ZnMoN2 (space group P63/mmc), +1% biaxial strain in the (0001) plane by TASK -> calculated band gap 0.64 eV
Pt7Ni2 (space group P-31m), +1.6% biaxial strain in the (11-20) plane by HSE12s -> calculated band gap 0.00 eV
MgSiTe4Tl2 (space group No. 121), uniaxial strain ∥ [100]: -1.5% by hybrid DFT (HSE06) -> calculated band gap 1.14 eV
Li3Zn (space group No. 225) by hybrid DFT (HSE06) -> calculated band gap 0.00 eV
N2OTiZr (space group No. 12) by r2SCANh -> calculated band gap 1.50 eV
Au2Si5Sr2Zn (space group No. 38), uniaxial strain ∥ [100]: +0.5% by DFT (LDA) -> calculated band gap 0.00 eV
B4TaV (space group No. 71) by hybrid DFT (HSE06) -> calculated band gap 0.00 eV
CaY3 (space group No. 123) by WC -> calculated band gap 0.00 eV
Sn3Si5 (space group R3m), at 4 GPa by hybrid DFT (HSE06) -> calculated band gap 0.69 eV
As3In4Sb (space group No. 38) by MN15-L -> calculated band gap 0.00 eV
CrLu2O6 (space group No. 121) by revTPSS -> calculated band gap 2.23 eV
ILi (space group No. 164) by HSE06+D3 -> calculated band gap 5.22 eV; vs measured: ILi (NaCl structure, Fm-3m): band gap = 6.1 eV
CuPd (space group No. 156), using the RhPd cell parameters by HSEsol+SOC -> calculated band gap 0.00 eV; vs measured: unstrained CuPd (Pm-3m): band gap = 0 eV (metallic, no gap)
AsBrClCuLi4 (space group No. 44) by DD-PBE0 -> calculated band gap 2.54 eV
Ba3Lu2O6 (space group No. 139), using the Ba3In2O6 cell parameters by AM05 -> calculated band gap 2.42 eV
MgZn2As2 (space group P-3m1), on the lattice of MgZn2P2 by hybrid DFT (HSE06) -> calculated band gap 0.80 eV
Nb4Pt (space group No. 69) by hybrid DFT (HSE06) -> calculated band gap 0.00 eV
MgO4Zn3 (space group No. 139) by WC -> calculated band gap 1.28 eV; vs measured: Mg0.25Zn0.75O (alloy, wurtzite, P63mc): band gap = 3.8 eV (film, 300 K, optical absorption)
MgHfN2 (space group I41/amd) by DFT (r2SCAN) (remark: doubtful: two programs disagree under PBEsol) -> calculated band gap 1.25 eV
BaPb3Te4 (space group Cmmm) by MN15 -> calculated band gap 2.58 eV
VAgAl2 (space group P4/mmm) by r2SCAN+D3(BJ)-ATM -> calculated band gap 0.00 eV
CsNa4CuO2Se (space group P4/mmm) by hybrid DFT (HSE06) -> calculated band gap 2.17 eV
BeSeTeZn (space group No. 25) by DD-r2SCANH -> calculated band gap 2.63 eV
β-SiZr by OFR2 -> calculated band gap 0.00 eV; vs measured: SiZr (phase not stated): band gap = 0 eV (metallic, no gap)
HfOTe (space group No. 129) by MS0 -> calculated band gap 1.04 eV
CoHfRuSc (space group No. 216) by DFT (PBEsol) -> calculated band gap 0.00 eV
AlCa2Si (space group No. 38) by DFT (PBEsol) -> calculated band gap 0.00 eV
Al2CuLa (space group No. 216) by hybrid DFT (HSE06) -> calculated band gap 0.00 eV
MgTi (space group No. 67) by LAK -> calculated band gap 0.00 eV
Cu2Ge2Sm (space group No. 139) by HISS (remark: not the ground state) -> calculated band gap 0.00 eV
Ni5V (space group No. 12), uniaxial strain ∥ [001]: +1.5% by DFT (PBEsol) -> calculated band gap 0.00 eV
Mg5S2Se2Te (space group R3m) by HISS -> calculated band gap 2.65 eV